DFT results

MACE-MPA-0+D3(BJ) (machine-learned potential) gives MgZn3O4 in Pmm2 (+1.5% biaxial strain in the (001) plane) a strain energy of 1.433 meV atom⁻¹ and a mean biaxial stress (tension positive) of 1.235 GPa.
PBE predicts that PtHg$_2$GaPb$_2$ in R-3m (+4.5% [0001]/[11-20] shear strain) has an electronic DOS in a window of about ±0.2 eV centered on the Fermi energy of 0.381 states/eV per atom, a strain energy of 2.230 meV atom⁻¹ and a shearing stress (τ) of 0.615 GPa.
rev-vdW-DF2 gives CuGe$_2$SnO$_5$ in P3m1 (+1.5% uniaxial deformation along [1-100]) an a-axis length of 3.203 angstrom, a cell parameter along the c axis of 15.15 angstrom, a density ρ of 5.085 g/cc, an average nearest-neighbor distance ⟨d$_{NN}$⟩ of 2.016 angstrom, a shortest Sn–X distance (X in the first shell) of 2.094 angstrom and a d$_{max}$ from Sn to its first coordination shell of 2.135 angstrom.
LDA predicts that cubic ZrO2 in Fm-3m has a heat of formation of -3.9 eV atom⁻¹. Experiment gives ZrO2 (baddeleyite, P21/c) a formation enthalpy of -1100.6 kJ/mol.
PBEsol predicts that GaAl5Sb3As3 in Pm (+1% uniaxial strain along [001]) has an a-axis length of 7.233 angstrom, a b of 4.180 angstrom, a cell parameter along the c axis of 10.35 angstrom, a density ρ of 4.215 g/cc, an average nearest-neighbor distance ⟨d$_{NN}$⟩ of 2.533 angstrom and a shortest Ga–X distance (X in the first shell) of 2.509 angstrom.
PBE predicts that InAlO$_3$ in R3m (-0.8% uniaxial deformation along [0001]) has a lowest zone-centre optic mode frequency (negative when imaginary) of 178.4 cm-1.
HSE06@PBE predicts that Sr$_2$PbSnO$_6$ in C2/m (constrained to the Ba$_2$PbSnO$_6$ lattice) has a calculated band gap E$_g$ of 1.4 eV.
PBE gives Ni3Si in Pm-3m a V/N of 11 Å3/atom.
TPSS gives W (tungsten) a bulk modulus B of 321 GPa. When it is measured, the bulk modulus is 323.2 GPa (300 K).
PBE predicts that La$_2$O$_3$ (lanthanum oxide) in P6/mmm has a V/N of 23 Å3/atom. Experiment gives La2O3 (Ia-3) a volume of 18.62 Å³/atom (diffraction).
HSE06 predicts that Y$_3$AlO$_6$ in R3 has a calculated band gap E$_g$ of 6.3 eV.
LAK gives ordered InP$_{0.25}$As$_{0.5}$Sb$_{0.25}$ in Cm a calculated band gap E$_g$ of 0.3 eV.